V₂YCaO₆ (P2₁) | HSE06 | maximum absolute local magnetic moment on V (atomic-sphere integration) 1.44 Bohr magnetons
In₃Ir (P4₂/mnm) | r2SCAN | theoretical band gap with SOC 0.00 eV; vs experimental value: band gap = 0 eV (metallic, no gap)
Cu₂K₂GeS₄ (P2/c) | HSE06 | theoretical E_gap 2.61 eV; vs experimental value: Cu2K2GeS4 (monoclinic): band gap = 2.3 eV (single crystal)
CuPtZr₄ (Cmmm) | r2SCAN | density of states at the Fermi level with spin-orbit coupling 0.76 per eV per atom | atomization energy per atom with SOC 5.68 eV per atom
ScMnP (P-62m) | r2SCAN | wavelength of the reflectance dip 460 nm | reflectance at the local minimum of the reflection spectrum 36 %
VRh4Zn2In (P4/mmm) | r2SCAN | unscreened free-carrier plasma energy ħω_p 3.01 eV | lowest principal unscreened plasma frequency 2.82 eV | lowest plasmon excitation energy 13.18 eV | solar-weighted absorptance of an optically thick sample 42 % | luminous transmittance T_lum for a 10 nm thin film 12 % | width of the photon-energy range with hyperbolic dispersion 0.00 eV
CaLa5Sb6 (C2/m) | r2SCAN+rVV10 | electron occupation of the 5d subshell per lanthanum atom 2.0 | electron occupation of the 4f subshell per lanthanum atom 0.1 | DOS-weighted average of E − E_F over occupied La 4f states -0.71 eV | electron occupation of the 5s subshell per antimony atom 1.6 | DOS-weighted average of E − E_F over occupied Sb 5s states -8.02 eV | electron occupation of the 5p subshell per antimony atom 4.0
BiIrSb (P2₁/c), iridium-193 Mössbauer spectra | r2SCAN | Ir IS vs. Ir metal -0.61 mm/s
Pd₂NiTa (I4/mmm) | r2SCAN | mean Ta Bader volume 13.0 Å3 | mean Ni Bader volume 12.2 Å3 | mean Pd Bader volume 15.8 Å3
Mo₂RhAgO₈ (P3̄m1) | r2SCAN | absolute value of eQV_zz/h at the molybdenum nucleus 0.648 MHz | highest nuclear quadrupole resonance frequency of molybdenum 0.194 MHz
Pd₃IrGe₄ (Pm) | r2SCAN | L* 77 | a* -1 | color parameter b* 1 | CIE 1976 a,b chroma 1
YbCmO₄ (R3̄m) | r2SCAN | absorptive part ε_2 of the interband dielectric function averaged from 800 to 2500 nm 9.8